Formula, Symmetry, System, experiment, Functional, Result
GeSb₂S₂Te₂, #8, -, -, DFT-r2SCAN, lattice parameter along the a axis 13.46 angstrom; b lattice parameter 5.855 angstrom; lattice constant c 11.99 angstrom; mass per unit volume 4.905 g/cm3; average nearest-neighbor distance ⟨dNN⟩ 2.554 angstrom; angle between the a and c axes of the conventional cell 114.4 deg
vacancy-ordered double perovskite potassium hexachlorotitanate, -, -, "a = 9.78 Å (cubic), density 2.4 g/cm³ (298 K)", DFT-PBEsol, lattice parameter along the a axis 9.716 angstrom; mass per unit volume 2.453 g/cm3; average nearest-neighbor distance ⟨dNN⟩ 2.578 angstrom; minimum first-shell coordination distance d_min of Ti 2.333 angstrom; maximum distance from Ti to its first-shell neighbors 2.333 angstrom
Pb₄C₃Ge, #115, (001) in-plane biaxial strain of +3%, -, DFT-PBEsol, lattice parameter along the a axis 3.955 angstrom; lattice constant c 11.26 angstrom; mass per unit volume 8.844 g/cm3; average nearest-neighbor distance ⟨dNN⟩ 2.386 angstrom; minimum first-shell coordination distance d_min of Ge 2.711 angstrom; maximum distance from Ge to its first-shell neighbors 2.711 angstrom
BaIn2Al2, Imm2, -, -, DFT-PBEsol, lattice parameter along the a axis 4.735 angstrom; b lattice parameter 4.745 angstrom; lattice constant c 11.57 angstrom; mass per unit volume 5.378 g/cm3; average nearest-neighbor distance ⟨dNN⟩ 2.912 angstrom
W2SeTe3, -, sheet, -, DFT-PBEsol, lattice parameter along the a axis 3.389 angstrom; b lattice parameter 6.097 angstrom; average nearest-neighbor distance ⟨dNN⟩ 2.674 angstrom; thickness d from the bottommost to the topmost atom 4.165 angstrom; minimum first-shell coordination distance d_min of Te 2.690 angstrom; maximum distance from Te to its first-shell neighbors 2.786 angstrom
BST50, #6, at 3 gigapascals, -, DFT-PBEsol, lattice parameter along the a axis 3.927 angstrom; b lattice parameter 3.911 angstrom; lattice constant c 7.838 angstrom; mass per unit volume 5.748 g/cm3; average nearest-neighbor distance ⟨dNN⟩ 2.068 angstrom; minimum first-shell coordination distance d_min of Sr 2.663 angstrom
thortveitite-type magnesium pyroarsenate, -, -, "a = 6.567, b = 8.524, c = 4.739 Å (X-ray diffraction, on the paper's own axes), density 3.982 g/cm³ (thortveitite type, directly measured density)", DFT-PBEsol, lattice parameter along the a axis 6.517 angstrom; b lattice parameter 8.582 angstrom; lattice constant c 4.782 angstrom; mass per unit volume 3.953 g/cm3; average nearest-neighbor distance ⟨dNN⟩ 1.756 angstrom; angle between the a and c axes of the conventional cell 102.8 deg
LaCuPb, #194, -, -, DFT-PBEsol, lattice parameter along the a axis 4.622 angstrom; lattice constant c 8.032 angstrom; mass per unit volume 9.156 g/cm3; average nearest-neighbor distance ⟨dNN⟩ 2.892 angstrom
NaGe₅, #113, "ε_[110] = -2%, uniaxial", -, DFT-r2SCAN, lattice parameter along the a axis 5.568 angstrom; lattice constant c 7.884 angstrom; mass per unit volume 5.248 g/cm3; average nearest-neighbor distance ⟨dNN⟩ 2.528 angstrom; minimum first-shell coordination distance d_min of Na 2.702 angstrom; maximum distance from Na to its first-shell neighbors 3.285 angstrom
BaPbZr2O6, Amm2, -, -, DFT-PBE, lattice parameter along the a axis 8.395 angstrom; b lattice parameter 5.938 angstrom; lattice constant c 6.015 angstrom; mass per unit volume 6.901 g/cm3; average nearest-neighbor distance ⟨dNN⟩ 2.174 angstrom
AlPS₂Te₂, #5, (001) in-plane biaxial strain of -1.5%, -, PBE+D3(BJ), lattice parameter along the a axis 8.247 angstrom; lattice constant c 6.000 angstrom; mass per unit volume 3.720 g/cm3; average nearest-neighbor distance ⟨dNN⟩ 2.250 angstrom; minimum first-shell coordination distance d_min of Te 2.470 angstrom; maximum distance from Te to its first-shell neighbors 2.604 angstrom
Sn₂GeC, #115, at 6 gigapascals, -, DFT-PBE, lattice parameter along the a axis 3.865 angstrom; lattice constant c 5.620 angstrom; mass per unit volume 6.369 g/cm3; average nearest-neighbor distance ⟨dNN⟩ 2.326 angstrom; minimum first-shell coordination distance d_min of Ge 2.541 angstrom; maximum distance from Ge to its first-shell neighbors 2.541 angstrom
GeSi2O6, C2, -, -, DFT-PBEsol, lattice parameter along the a axis 8.657 angstrom; b lattice parameter 4.920 angstrom; lattice constant c 5.501 angstrom; mass per unit volume 3.186 g/cm3; average nearest-neighbor distance ⟨dNN⟩ 1.635 angstrom; angle between the a and c axes of the conventional cell 90.64 deg
niobium(V) oxide, #65, -, Nb2O5 (phase not stated): density 4.47 g/cm³, DFT-PBE, lattice parameter along the a axis 3.849 angstrom; b lattice parameter 13.17 angstrom; lattice constant c 3.879 angstrom; mass per unit volume 4.489 g/cm3; average nearest-neighbor distance ⟨dNN⟩ 1.942 angstrom; shortest Nb–X distance (X any atom) 1.909 angstrom
HfW₃C₂, #194, (0001) in-plane biaxial strain of +1%, -, DFT-PBEsol, lattice parameter along the a axis 3.069 angstrom; lattice constant c 19.59 angstrom; mass per unit volume 15.68 g/cm3; average nearest-neighbor distance ⟨dNN⟩ 2.278 angstrom; minimum first-shell coordination distance d_min of Hf 3.030 angstrom; maximum distance from Hf to its first-shell neighbors 3.069 angstrom
AgZn₂InTe₄, #121, -, -, DFT-PBEsol, lattice parameter along the a axis 6.237 angstrom; lattice constant c 12.50 angstrom; mass per unit volume 5.899 g/cm3; average nearest-neighbor distance ⟨dNN⟩ 2.675 angstrom
Ge3C, C2/m, -2% biaxial strain in the (010) plane, -, DFT-r2SCAN, lattice parameter along the a axis 7.173 angstrom; b lattice parameter 7.414 angstrom; lattice constant c 6.015 angstrom; mass per unit volume 5.853 g/cm3; average nearest-neighbor distance ⟨dNN⟩ 1.916 angstrom; minimum first-shell coordination distance d_min of Ge 2.015 angstrom
27R-silicon carbide, -, (0001) in-plane biaxial strain of +1.2%, "unstrained SiC (27R, R3m): a = 3.08, c = 68 Å, density 3.21 g/cm³", DFT-PBEsol, lattice parameter along the a axis 3.117 angstrom; lattice constant c 67.87 angstrom; mass per unit volume 3.148 g/cm3; average nearest-neighbor distance ⟨dNN⟩ 1.895 angstrom; minimum first-shell coordination distance d_min of C 1.892 angstrom; maximum distance from C to its first-shell neighbors 1.904 angstrom
PbFCl-type lanthanum oxychloride, -, -, "a = 4.12, c = 6.882 Å (298 K, X-ray powder diffraction), density 5.41 g/cm³", DFT-PBE, lattice parameter along the a axis 4.127 angstrom; lattice constant c 6.991 angstrom; mass per unit volume 5.308 g/cm3; average nearest-neighbor distance ⟨dNN⟩ 2.662 angstrom
WRuO₄, #113, (001) in-plane biaxial strain of +1%, -, DFT-PBEsol, lattice parameter along the a axis 4.806 angstrom; lattice constant c 5.610 angstrom; mass per unit volume 8.942 g/cm3; average nearest-neighbor distance ⟨dNN⟩ 1.941 angstrom; minimum first-shell coordination distance d_min of O 1.896 angstrom; maximum distance from O to its first-shell neighbors 2.074 angstrom
ε-iron monosilicide, #198, -, "a = 4.489 Å (cubic), density 6.1 g/cm³ (300 K)", DFT-PBE, lattice parameter along the a axis 4.448 angstrom; mass per unit volume 6.335 g/cm3; average nearest-neighbor distance ⟨dNN⟩ 2.275 angstrom; shortest Fe–X distance (X any atom) 2.275 angstrom
Zr2Nb3C2N3, Cm, +3% uniaxial strain along [100], -, DFT-PBEsol, lattice parameter along the a axis 10.82 angstrom; b lattice parameter 3.166 angstrom; lattice constant c 7.755 angstrom; mass per unit volume 7.642 g/cm3; average nearest-neighbor distance ⟨dNN⟩ 2.205 angstrom; minimum first-shell coordination distance d_min of C 2.160 angstrom
Ge₂SnSiO₈, #6, (001) in-plane biaxial strain of -0.5%, -, DFT-PBEsol, lattice parameter along the a axis 4.424 angstrom; b lattice parameter 2.911 angstrom; lattice constant c 9.015 angstrom; mass per unit volume 6.008 g/cm3; average nearest-neighbor distance ⟨dNN⟩ 1.867 angstrom; minimum first-shell coordination distance d_min of Ge 1.889 angstrom
BaSrZr2O6, Fm-3m, -, -, DFT-PBEsol, lattice parameter along the a axis 8.317 angstrom; mass per unit volume 5.812 g/cm3; average nearest-neighbor distance ⟨dNN⟩ 2.251 angstrom